First-principles data

Crystal & Symmetry & Theory & Atomic volume [Å³/atom] & observed \\
\hline
OsTe2 & Pa-3 & DFT (r2SCAN) & 22.2 & volume 21.81 Å³/atom (diffraction) \\